1. Au4CoIn2Sn (Pmm2): PET-OMat-S (machine-learned potential) (remark: without LO-TO splitting) top zone-centre optical mode 158 1/cm
2. InBN2 (P3m1, trigonal): PET-OMAD-S (machine-learned potential) (remark: without LO-TO splitting) top zone-centre optical mode 1128 1/cm
3. B2NP (Cm, monoclinic): PBE+D3(BJ) (remark: without LO-TO splitting) top zone-centre optical mode 1058 1/cm
4. TaNbSb2 (tantalum niobium antimonide) (Imm2, orthorhombic): PBE (remark: without LO-TO splitting) top zone-centre optical mode 225 1/cm
5. In2AlPSb2 (I-4m2, tetragonal): LDA (remark: without LO-TO splitting) top zone-centre optical mode 333 1/cm
6. LiBiZr2O6 (R3): SevenNet-0 (machine-learned potential) (remark: without LO-TO splitting) top zone-centre optical mode 728 1/cm
7. vacancy-ordered double perovskite Cs2SnCl6 (Fm-3m), -1% biaxial strain in the (110) plane: PET-OMAD-S (machine-learned potential) (remark: without LO-TO splitting) top zone-centre optical mode 296 1/cm; vs experimental value: unstrained Cs2SnCl6 (vacancy-ordered double perovskite, Fm-3m): highest zone-centre phonon 308 cm⁻¹ (powder, Raman spectroscopy)
8. Sr2BiTaO6 (I4/m): MACE-MPA-0+D3(BJ) (machine-learned potential) (remark: without LO-TO splitting) top zone-centre optical mode 747 1/cm
9. TiNbVN3 (Imm2): SevenNet-l3i5 (machine-learned potential) (remark: without LO-TO splitting) top zone-centre optical mode 575 1/cm
10. Ta2NbN3 (tantalum niobium nitride) (R32, rhombohedral), -1.6% biaxial strain in the (10-10) plane: LDA (remark: without LO-TO splitting) top zone-centre optical mode 614 1/cm
11. WZ gallium arsenide, +1.2% uniaxial strain along [0001]: MACE-MPA-0 (machine-learned potential) (remark: without LO-TO splitting) top zone-centre optical mode 244 1/cm; vs experimental value: GaAs (P63mc): highest zone-centre phonon 267 cm⁻¹ (nanostructure, Raman scattering at room temperature)
12. Ga2PSb (P-4m2, tetragonal): PBEsol (remark: without LO-TO splitting) top zone-centre optical mode 323 1/cm
13. YGaN2 (I41/amd): LDA (remark: without LO-TO splitting) top zone-centre optical mode 644 1/cm
14. Cd2SeTe (P-4m2, tetragonal), -2.4% biaxial strain in the (001) plane: PBE+SOC (remark: without LO-TO splitting) top zone-centre optical mode 168 1/cm
15. Ga3AlS6 (gallium aluminum sulfide) (Cm, monoclinic): SevenNet-0 (machine-learned potential) (remark: without LO-TO splitting) top zone-centre optical mode 359 1/cm
16. Si5C3Ge2 (R3m): PET-OMAD-S (machine-learned potential) (remark: without LO-TO splitting) top zone-centre optical mode 761 1/cm
17. Co-Ti compound CoTi (Pm-3m, cubic), at 6 GPa: EAM (force field) (remark: without LO-TO splitting) top zone-centre optical mode 291 1/cm
18. CdI2-type titanium ditelluride, +1% biaxial strain in the (0001) plane: PBE+D3(BJ) (remark: without LO-TO splitting) top zone-centre optical mode 277 1/cm
19. Cs2NaCoF6 (cesium sodium cobalt fluoride) (Fm-3m, cubic): PET-OMat-S (machine-learned potential) (remark: without LO-TO splitting) top zone-centre optical mode 454 1/cm
20. Ga2SeTe2, ultrathin sheet: PBE (remark: without LO-TO splitting) top zone-centre optical mode 214 1/cm
21. Ga2TeSe (R3m, rhombohedral), -1% biaxial strain in the (0001) plane: SevenNet-0+D3(BJ) (machine-learned potential) (remark: without LO-TO splitting) top zone-centre optical mode 277 1/cm
22. AuCu3-type YSn3 (Pm-3m, cubic), -3.6% uniaxial strain along [111]: PBE (remark: without LO-TO splitting) top zone-centre optical mode 156 1/cm
23. MgGeN2 (magnesium germanium nitride) (R-3m, rhombohedral), +1.6% uniaxial strain along [0001], other dimensions held: PBE (remark: without LO-TO splitting) top zone-centre optical mode 639 1/cm
24. zinc-blende cadmium sulfide, -1.5% biaxial strain in the (110) plane: PBEsol (remark: without LO-TO splitting) top zone-centre optical mode 242 1/cm; vs experimental value: CdS (F-43m): highest zone-centre phonon 246 cm⁻¹ (film, 4.1 nm, 100 K, in situ resonant Raman)